Crystal & Space group & Case & Method & Remark & Result & measured \\
\hline
ordered Nb$_{0.5}$Ta$_{0.5}$Mo & Fm-3m, no. 225 & - & r²SCAN & - & density of states within about 0.2 eV of the Fermi level 0.561 states/eV per atom; mean Fermi velocity 8.265 10⁵ m/s & - \\
CsSnI$_2$Br perovskite & P4/mmm, no. 123 & +1.5% uniaxial strain along [100], other dimensions held & PBEsol & without LO-TO splitting & highest zone-center phonon frequency 47 cm-1 & - \\
Hf5C4N & R-3m & +1.2% biaxial strain in the (0001) plane & r²SCAN & - & lattice constant a 3.303 Å; lattice constant c 39.67 Å; density 12.68 g/cm³; mean distance to the nearest neighbour 2.291 Å; shortest distance from N to its first shell of neighbours 2.343 Å; longest distance from N to its first shell of neighbours 2.343 Å & - \\
ZnGeN2 & P3m1 & +2.4% uniaxial strain along [11-20] & LDA & - & volume 11.3 Å³/atom & unstrained ZnGeN2 (Pna21): volume 11.40 Å³/atom (diffraction) \\
Mn2CoNiSb2 & R3m & at 12 GPa & PBEsol & - & net magnetic moment 1.17 μB/atom & - \\
Ag3In3Sn2 & Pmm2 & - & r²SCAN & - & density of states within about 0.2 eV of the Fermi level 0.348 states/eV per atom & - \\
In2ClI & Amm2 & +3.6% biaxial strain in the (001) plane, other dimensions held & LDA (VWN) & - & mean electron effective mass 0.29 m_e & - \\
InGa$_2$Sb$_3$ & Imm2, no. 44 & - & PBEsol & - & volume 30.5 Å³/atom & - \\
B$_6$P$_5$N & Cm, no. 8 & - & PBEsol & - & mean electron effective mass 0.34 m_e & - \\
VNbO$_4$ & Cmmm, no. 65 & - & PBEsol & - & volume 10.8 Å³/atom & - \\
K3Br2I & P-6m2 & - & MS2 & doubtful: it includes the strain energy of another functional's geometry & formation energy -1.80 eV/atom & - \\
Ti$_3$VO$_8$ & Cm, no. 8 & +2% biaxial strain in the (001) plane & PBEsol & - & calculated band gap 0.00 eV & - \\